At the a study of an altermagnet's splitting in HSE06 (with r²SCAN+U's k-mesh correction) level, SnMoF5 [C2/c] shows an average altermagnetic spin splitting (HSE06) of 0.028 eV. According to r2SCAN, CoFeO₂(OH)₂ [P1̄] has a theoretical density of 5.02 g cm⁻³, an energy relative to competing phases of 61 meV/atom and a crystal binding energy relative to isolated atoms of 4.46 eV atom⁻¹. At the r²SCAN+rVV10 level, FrCuNpTe₃ [Cmcm] (remark: the magnetic order is undecided) shows a maximum on-site magnetic moment of 3.27 Bohr magnetons, a Js of 0.00 T and a magnetic energy difference ΔE = E_other − EFM (lowest-energy other order) of -1 meV per magnetic atom. According to r2SCAN, Sc5Ga3 [Cmcm] has an average volume per atom of 20.5 Å³/atom. According to r²SCAN+rVV10, VOF₂·H₂O [Pc] has a maximum on-site magnetic moment of 0.71 Bohr magnetons, a Js of 0.00 T and a magnetic energy difference ΔE = E_other − EFM (lowest-energy other order) of -5 meV per magnetic atom. According to HSE06, RbNaTi₂O₅ [Cm] has a theoretical E_gap of 5.13 eV. At the r2SCAN level, strontium nitride fluoride [R3̄m] shows a net spin moment of 0.00 μB per atom. According to r²SCAN+rVV10, CsTlI₄ [I4/mcm] has a heat of formation of -0.69 eV atom⁻¹. At the r2SCAN level, copper oxysulfate [Fddd] shows a maximum on-site magnetic moment of 0.64 Bohr magnetons, a Js of 0.00 T and a magnetic energy difference ΔE = E_other − EFM (lowest-energy other order) of -17.9 meV per magnetic atom. Experimentally, Cu2O(SO4) (monoclinic dolerophanite, C2/m) has an ordered moment of 0.86 μB (for Cu, 1.5 K, neutron powder diffraction). Experimentally, CuS0.5O2.5 (alloy, C2/m) has a saturation moment per atom of 0.0575 μB (along b, 1.5 K, neutron diffraction). According to r²SCAN+rVV10, LaScOSe₂ [P2₁/m] (species: Se) has an energy cost of selenium loss to the elemental solid of 2.71 eV per Se atom and a mass of selenium liberated in step 1 relative to initial sample mass of 11.0 %. According to r²SCAN+rVV10, AgPbOBr [P4/nmm] has a heat of formation of -0.85 eV atom⁻¹. At the G0W0@r²SCAN level, sodium carbide [P4₂/mnm] (start: r²SCAN) shows a smallest vertical quasi-particle gap at the G₀W₀ level with an r²SCAN reference of 7.51 eV and an energy of the minimum direct gap above Eg in r²SCAN-based G₀W₀ of 0.43 eV. At the r2SCAN level, RbSb₂O₃Br [Fmm2] shows a theoretical direct gap Eg^dir of 4.00 eV. At the r²SCAN+U level, KFe₄RuO₈ [P3̄1m] shows a maximum on-site magnetic moment of 3.58 Bohr magnetons, a Js of 0.07 T and a magnetic energy difference ΔE = E_other − EFM (lowest-energy other order) of -235.9 meV per magnetic atom. According to r2SCAN, GdAu2Al [Fm-3m] has a net spin moment of 0.00 μB per atom. At the r2SCAN level, Pb2CoTaO6 [I4mm] shows a maximum on-site magnetic moment of 2.72 Bohr magnetons and a Js of 0.34 T. At the r2SCAN level, indium phosphide shows a heat of formation of -0.38 eV atom⁻¹. In experiments on it, the formation enthalpy is -75 kJ/mol, or -0.39 eV/atom (298 K, thermochemical tables). According to r2SCAN, MnVF₄ [Cmmm] has a net spin moment of 0.33 μB per atom. According to r2SCAN, NaGa₂H₇ [R3̄c] has a rigidity modulus of 4.2 GPa and a Young's modulus of 10 GPa. According to r2SCAN, ordered Ba₀.₅Sr₀.₅F₂ [P4/mmm] has a net spin moment of 0.00 μB per atom. According to r2SCAN, Cu2MnGeTe4 [I-4] has a rigidity modulus of 22 GPa and a Young's modulus of 57 GPa. At the r2SCAN level, NdNi₂Si₂ [I4/mmm] shows a heat of formation of -0.82 eV atom⁻¹. At the r2SCAN level, YCrFeGe₂ [I4̄m2] shows an average volume per atom of 16.9 Å³/atom. According to vdW-DF3-opt2, Cs₂NaAlP₂ [Ibam] has a theoretical density of 3.70 g cm⁻³ and an energy relative to competing phases of -65 meV/atom. According to r2SCAN, Sr3Co2N3 [I4/mmm] has a maximum on-site magnetic moment of 1.70 Bohr magnetons, a Js of 0.00 T, an abs(P(EF)) of 0.0 % and a magnetic energy difference ΔE = E_other − EFM (lowest-energy other order) of -200.6 meV per magnetic atom. According to r2SCAN, SrHgSn [P63mc] has a theoretical density of 7.70 g cm⁻³, a crystal binding energy relative to isolated atoms of 2.48 eV atom⁻¹ and an electronic density of states at the Fermi level N(EF) of 0.08 per eV per atom. According to HSE06, CaGe₃Se₄ [Pm] has a theoretical E_gap of 0.98 eV. According to r2SCAN, strontium oxide [R3m] has a theoretical density of 4.29 g cm⁻³, an energy relative to competing phases of 136 meV/atom and a crystal binding energy relative to isolated atoms of 5.16 eV atom⁻¹. As measured, SrO (Fm-3m) has a cohesive energy of 1002 kJ/mol, or 5.193 eV per atom (atomization energy of the solid, per formula unit). As measured, SrO (rock-salt, Fm-3m) has a density of 5.1 g/cm³. According to HSEsol, cesium tetraiodogallate [Pnma] has an average volume per atom of 47.5 Å³/atom. According to r²SCAN+rVV10, ordered GeSe₀.₅S₀.₅ [P6₃mc] has a net spin moment of 0.00 μB per atom. At the HSE06 level, BaCuGa₃N₄ [Cm] shows a theoretical E_gap of 1.28 eV. According to an optimally tuned hybrid (PBE-based, with a spin-orbit correction), ordered Sr₀.₅Ca₀.₅CO₃ [R3̄] has a theoretical optimally tuned hybrid-functional separation between the lowest direct gap and the fundamental gap of 0.18 eV.